* Co2Pd intermetallic (space group P-3m1), -2% (0001) biaxial strain: DFT-PBEsol frequency of the lowest Γ-point optical mode (negative values denote imaginary frequencies) 97.95 cm^-1
* Li2NiZrO4 (lithium nickel zirconium oxide) (space group C2/m), -2.4% [010] uniaxial strain: PBE+U magnetic moment 0.2 μB/atom
* Si2CO6 (space group C222), 7.5 GPa: r²SCAN+rVV10 calculated min. direct gap 6.708 eV
* Ag2TaNbO6 (silver tantalum niobium oxide) (space group R-3): mBJ (remark: doubtful) reciprocal of the direction-averaged inverse hole effective mass 2.271 m0
* Ti2CN (space group Pmmn): DFT (r2SCAN) cell volume per atom 10 Å³ per atom
* InAl5 intermetallic (space group P2/m): MACE-MPA-0 (machine-learned potential) frequency of the lowest Γ-point optical mode (negative values denote imaginary frequencies) 60.14 cm^-1
* PtPdSi2 (platinum palladium silicide) (space group Pmn2_1): DFT-PBEsol density of electronic states g(E) within roughly 0.2 eV on either side of the Fermi level 0.227 states/eV per atom
* CdHgSSe (space group P3m1): DFT-PBEsol (remark: without LO-TO splitting) ω_max(Γ) 258 cm^-1
* GaAlAsP3 (space group P3m1): DFT-PBEsol E_form -0.1 eV/atom
* Pt4GeSi (space group P-6m2): WC calculated band gap 0.0 eV
* TiO2(B), +2.4% [010] uniaxial strain: DFT-PBEsol reciprocal of the direction-averaged inverse hole effective mass 3.407 m0 [observed: unstrained TiO2 (anatase, I41/amd): hole mass 0.8 m_e]
* K2FeS2O6 (space group C2/m): PBE+U E_form -1.9 eV/atom
* CrTiCN (space group Cm), at 1.5 GPa: DFT-PBEsol largest C–ligand distance in the first coordination shell 2.108 Å, volumetric change -0.537 %
* BaAu2O4 (barium gold oxide) (space group I4_1/a): DFT-PBE calculated band gap 1.5 eV
* HfTiNbN3 (hafnium titanium niobium nitride) (space group P-3m1), -1.5% [0001] uniaxial strain: PET-OMat-S (machine-learned potential) strain energy 1.877 meV atom⁻¹, tension-positive uniaxial stress -3.788 GPa
* Fe3CoP4O16 (space group Pm): PBE+U lattice parameter a 4.871 Å, unit-cell parameter b 5.915 Å, c-axis lattice parameter 9.899 Å, angle β between the conventional lattice vectors a and c 90.60 degrees
* Cu3Al intermetallic (space group Pmmn), +0.5% (010) biaxial strain: EAM (force field) strain energy 0.428 meV atom⁻¹, mean in-plane stress σ∥ (positive = tensile) 1.118 GPa
* hexagonal InN: DFT-PBEsol lattice parameter a 3.532 Å, c-axis lattice parameter 5.707 Å, theoretical density 6.940 g/cc, ⟨dNN⟩ 2.153 Å, minimum pair distance r_min around In sites 2.153 Å [observed: a = 3.545, c = 5.703 Å (wurtzite, 298 K), density 6.88 g/cm³ (wurtzite, 300 K)]
* VGe3 (vanadium germanide) (space group Pm-3n): DFT (LDA) density of electronic states g(E) within roughly 0.2 eV on either side of the Fermi level 0.560 states/eV per atom, largest local spin magnetic moment μ_spin 1.704 μ_B
* Cs2Pb2Cl3Br3 (space group P-4m2), 4 GPa: DFT-PBEsol lattice parameter a 5.481 Å, c-axis lattice parameter 11.11 Å, theoretical density 5.108 g/cc, ⟨dNN⟩ 2.932 Å, d_min(Cl–first shell) 2.693 Å, largest Cl–ligand distance in the first coordination shell 2.755 Å
* SiO2 (space group Ama2), -1% (100) biaxial strain: DFT (LDA) (remark: doubtful) reciprocal of the direction-averaged inverse hole effective mass 4.114 m0
* Na2TaNbO6 (sodium tantalum niobium oxide) (space group R3): DFT (LDA) conduction-band effective mass 0.72 m0
* NaBiTi2O6 (sodium bismuth titanium oxide) (space group P4mm): DFT (r2SCAN) (remark: without LO-TO splitting) ω_max(Γ) 800 cm^-1
* wurtzite GaAs (space group P63mc), +3.6% uniaxial strain along [11-20]: GFN1-xTB (tight binding) cell volume per atom 24 Å³ per atom [observed: unstrained GaAs (F-43m): volume 22.59 Å³/atom (diffraction)]
* Sr2PbTiO6 (space group P4/mmm): MACE-MPA-0 (machine-learned potential) elastic constant C44 62.41 GPa
* MnFe2Ge (manganese iron germanide) (space group R-3m), under biaxial strain of +3% in the (0001) plane, other dimensions fixed: DFT-PBE (remark: doubtful) magnetic moment 0.0 μB/atom [observed: unstrained MnFe2Ge (alloy, P63/mmc): saturation moment per atom 1.375 μB (saturation magnetization)]
* tetragonal ZrO2, +2% uniaxial deformation along [100], cell otherwise fixed: DFT-PBEsol strain energy 4.579 meV atom⁻¹, tension-positive uniaxial stress 7.003 GPa
* 1T-HfSe2 (space group P-3m1): CHGNet 0.3.0+D3(BJ) (machine-learned potential) cell volume per atom 24 Å³ per atom
* ScIn4AlN6 (space group Cm), -2% uniaxial strain along [100]: DFT-PBE largest Al–ligand distance in the first coordination shell 2.009 Å, ⟨ε⊥⟩ 0.623 %
* WGe2 (space group I4/mmm): DFT-PBE theoretical density 11.79 g/cc, ⟨dNN⟩ 2.704 Å, lattice parameter a 3.344 Å, c-axis lattice parameter 8.294 Å, average Ge-site bond length (10 nearest neighbors) 2.748 Å [observed: density 12.1 g/cm³ (MoSi2 type, X-ray density, Ge-rich limit of homogeneity range, X-ray powder diffraction), a = 3.32, c = 8.192 Å (β, MoSi2 type, synthesised at high pressure)]
* Sn3Ge3N8 (space group Imm2): DFT-PBE cell volume per atom 12 Å³ per atom
* Ta3VO10 (tantalum vanadium oxide) (space group Pm), 3 GPa: DFT (LDA) cell volume per atom 13 Å³ per atom